According to HSE06, RbCaSbI₆ (space group P312) has a theoretical band gap of 3.27 eV. According to r2SCAN, Ag3AlGa2Se6 (space group P31m) (remark: doubtful: the cell and its end members may not have kept one structure) has an energy of mixing from AgAlSe2 and AgGaSe2 in the P3m1 structure of 1.029 meV/atom. At the EAM (force field) level, intermetallic Pd₄Ni (space group Fmmm) shows a volume of 14.1 Å³ per atom. At the r2SCAN level, intermetallic PdMgSn (space group F-43m) (remark: without LO-TO splitting) shows a top optical phonon of 226 cm⁻¹. According to PBEsol, the cadmium mercury zinc selenide CdHg₃Zn₂Se₆ (space group P1) has an energy of formation of -0.41 eV per atom. At the r²SCAN-L level, intermetallic NiAgIn₄ (space group P4/mmm) shows a theoretical band gap of 0.00 eV. At the HSE06 level, the lanthanum nickel phosphide LaNi₂P₂ (space group I4/mmm) (same cell size and shape as ZrNi₂P₂) (remark: without LO-TO splitting) shows a top optical phonon of 425 cm⁻¹. At the HSE06 level, Zr3V3SiAs2 (space group P-62m) (remark: doubtful: it includes the strain energy of another functional's geometry) shows an energy of formation of -1.08 eV per atom. According to PBEsol, SrBePH (space group P3m1) (remark: without LO-TO splitting) has a top optical phonon of 1418 cm⁻¹. According to r2SCAN, intermetallic Pt₂AgZn (space group Pmmm) has an energy of formation of -0.29 eV per atom. At the r²SCAN+D3(BJ)-ATM level, CrB-type YSi (space group Cmcm) shows a density of states within about 0.2 eV of the Fermi level of 0.477 states/eV per atom and a mean Fermi velocity of 4.757 10⁵ m/s. According to SevenNet-l3i5 (machine-learned potential), intermetallic SrYAl₃Ga (space group R3m) has an energy of formation of -0.41 eV per atom. At the r2SCAN level, Y6Ru4AgAu (space group I4/mmm) shows a density of states within about 0.4 eV of the Fermi level of 0.482 states/eV per atom, a highest zone-centre vibration of the computed cell of 212.5 cm⁻¹ and an energy of mixing from Y3Ru2Au and Y3Ru2Ag in the P4/mmm structure of -0.465 meV/atom. According to LDA, the tantalum iridium germanide TaIrGe (space group F-43m) has a hole mass (harmonic mean over directions) of 0.663 m_e. At the r2SCAN level, BaLaAg2Sb2 (space group P-3m1) shows a resistivity at 300 K of 122.8 μΩ cm. At the PET-OMat-S (machine-learned potential) level, intermetallic ScHfMo₄ (space group F-43m) shows a longitudinal speed of sound in a polycrystal of 5.171 km/s, a transverse speed of sound in a polycrystal of 2.382 km/s and an elastic Debye temperature of 304.2 K. According to HSE06, Ca₄PBiCl₂ (space group P2/m) has a highest zone-centre vibration of the computed cell of 264.8 cm⁻¹. According to PET-MAD-S 1.6 (machine-learned potential), the tungsten phosphide W₂P₃ (space group P-6m2) (remark: without LO-TO splitting) has a top optical phonon of 543 cm⁻¹. According to PET-OMAD-S (machine-learned potential), the barium gold arsenide Ba₂AuAs (space group Fm-3m) has a volume of 30.4 Å³ per atom. According to r²SCAN+D3(BJ), the magnesium mercury zinc sulfide MgHgZn₃S₅ (space group R3m) has a mean electron mass of 0.20 electron masses. According to r²SCAN+D3(BJ), BrCl (space group Cmcm) (+1% biaxial strain in the (100) plane, other dimensions held) (remark: doubtful: it relaxed to a cell whose proportions differ from the given one's by over 8%; without LO-TO splitting) has a top optical phonon of 278 cm⁻¹. At the vdW-DF2 level, MgCdZn2Se4 (space group I-42m) shows a mean electron mass of 0.08 electron masses. At the r2SCAN level, CsRbGeCl₄ (space group I4mm) (+2% [110] uniaxial strain, lateral dimensions fixed) shows a lowest optical phonon at the zone centre (negative if imaginary) of -129.6 cm⁻¹. At the MGGAC level, CsAg3Se2 (space group P-3m1) shows a theoretical band gap of 2.39 eV. At the PBEsol level, intermetallic Mg₂ScAg (space group P4/mmm) shows a density of states within about 0.4 eV of the Fermi level of 0.727 states/eV per atom and a highest zone-centre vibration of the computed cell of 329.0 cm⁻¹. According to PBEsol, rhombohedral BTO (space group R3m) (under biaxial strain of -0.8% in the (11-20) plane) has a volume of 12.5 Å³ per atom. In experiments on unstrained BaTiO3 (R3m), the volume is 12.84 Å³/atom (diffraction). According to PBEsol, cubic CaZrF6 (space group Fm-3m) has a lowest optical phonon at the zone centre (negative if imaginary) of 26.17 cm⁻¹, a mean electronic relative permittivity of 1.983, a long-wavelength refractive index (mean over directions) of 1.408 and a birefringence (extraordinary less ordinary index) of 0.000. At the PET-MAD-S 1.6 (machine-learned potential) level, Sc2PdAl6 (space group P-3m1) shows a shear modulus (Hill average) of 43.56 GPa, a Young's modulus (Hill average) of 111.9 GPa, an elastic constant C11 of 159.4 GPa, an elastic constant C12 of 38.49 GPa, an elastic constant C13 of 61.70 GPa and an elastic constant C33 of 137.5 GPa. At the HSE06 level, L12 Pt₃Sn (space group Pm-3m) (under biaxial strain of -2% in the (001) plane) shows a theoretical band gap of 0.00 eV. At the HSE06 level, HfVSn (space group I4/mmm) shows a density of states within about 0.4 eV of the Fermi level of 0.441 states/eV per atom. According to LDA, intermetallic W₂CuAl (space group Pmmm) has a density of states within about 0.2 eV of the Fermi level of 0.454 states/eV per atom. At the LDA level, GaAl2B2N5 (space group Imm2) shows a volume of 8.4 Å³ per atom.